C49 ZrSi₂ by MACE-MPA-0 (a learned potential that was trained on PBE), at its own relaxed structure and not DFT's -> formation energy -0.66 eV per atom [lab value: formation enthalpy -159 kJ/mol (C49, 298 K)]
mullite-type PbAlO₄B by r2SCANh -> isotropic shear modulus 55.5 GPa, isotropic Young's modulus 138 GPa, isotropic Poisson's ratio 0.244, elastic constant C11 91.3 GPa, elastic constant C12 39.3 GPa, elastic constant C13 85.6 GPa
Al₂MgO₄ spinel in Fd-3m, cubic by revPBE -> volume 9.9 Å³ per atom [lab value: volume 9.42 Å³/atom (diffraction)]
Ba4Ge3S9Cl2 in P63 by r2SCAN0 -> volume 28.5 Å³ per atom [lab value: volume 27.96 Å³/atom (293 K, diffraction)]
monoclinic ZrLi₂O₃ by HSE06 hybrid DFT -> volume 10.1 Å³ per atom
cubic double perovskite WZnBa₂O₆ by DFT (PBEsol) -> formation energy -2.54 eV per atom
rock-salt EuTe in Fm-3m by r2SCAN+rVV10 -> volume 34.4 Å³ per atom [lab value: volume 35.68 Å³/atom (diffraction)]
rock-salt RbH by DFT (PBE) -> formation energy -0.16 eV per atom [lab value: formation enthalpy -52.3 kJ/mol (single crystal, 298 K)]
NaCl-type SrSe by DFT (PBEsol) -> isotropic shear modulus 29.2 GPa, isotropic Young's modulus 72.2 GPa, isotropic Poisson's ratio 0.235, elastic constant C11 106 GPa, elastic constant C12 14.8 GPa, elastic constant C13 14.8 GPa
orthorhombic ZrCuCsS₃ in Cmcm, orthorhombic by PBE+D3 -> lattice constant a 3.741 Å, lattice constant b 15.292 Å, lattice constant c 9.750 Å [lab value: a = 3.781 Å (single crystal, 293 K, single-crystal X-ray diffraction, on the paper's own axes)]
EuB6 in Pm-3m by r2SCAN meta-GGA -> cohesive energy 6.16 eV per atom
1T-TiSe₂ by r2SCAN+D4 -> isotropic shear modulus 23.3 GPa, isotropic Young's modulus 56.8 GPa, isotropic Poisson's ratio 0.220, elastic constant C11 117 GPa, elastic constant C12 26.1 GPa, elastic constant C13 10.3 GPa [lab value: C11 120 GPa, C12 42 GPa (trigonal, single crystal, inelastic neutron scattering)]
rhombohedral SbI3 in R-3 by BEEF-vdW, with its ensemble's spread -> formation energy -0.36 eV per atom [lab value: formation enthalpy -24 kcal/mol, or -0.26 eV/atom (298 K)]
orthorhombic SrO₂H₂ in Pnma, orthorhombic by r2SCAN meta-GGA -> volume 11.6 Å³ per atom
beta-Mo₂Bi₂O₉ by HSE06+D3 (remark: D3 may have made this false) -> electronic permittivity 4.71
sulvanite NbCu₃S₄ in P-43m, cubic by r2SCAN meta-GGA -> cohesive energy 4.46 eV per atom
tetragonal VNdO₄ in I4₁/amd, tetragonal by HSE06 hybrid DFT -> highest phonon at Γ with LO-TO splitting 977 cm⁻¹
B19 PdTi by MS2 -> lattice constant a 4.569 Å, lattice constant b 2.763 Å, lattice constant c 4.844 Å [lab value: a = 4.56 Å (powder, X-ray diffraction, on the paper's own axes)]
Ni2MnIn in Fm-3m by r2SCANh -> volume 14.0 Å³ per atom [lab value: volume 14.01 Å³/atom (diffraction)]
orthorhombic ZnBi₂B₂O₇ in Pba2, orthorhombic by PBE0 -> elastic constant C33 177 GPa, elastic constant C44 57.5 GPa, elastic constant C66 49.8 GPa
TbScO3 in Pnma by BLYP (remark: 4f levels left out) -> calculated least direct gap 4.43 eV [lab value: TbScO3 (Pnma): optical gap 5.61 eV (extrapolated as a direct edge, at an unstated temperature, by spectroscopic ellipsometry, on a film)]
monoclinic V₂CaO₆ in C2/m, monoclinic by revPBE (remark: it relaxed far from the starting structure) -> static dielectric constant 12.7 [lab value: static permittivity 10.2 (ceramic, microwave frequency)]
rock-salt BaTe in Fm-3m, cubic by HSEsol -> lattice constant a 6.966 Å [lab value: a = 6.99 Å (rock-salt, 298 K)]
antifluorite K₂S by DFT-LDA -> lattice constant a 7.188 Å [lab value: a = 7.406 Å (cubic)]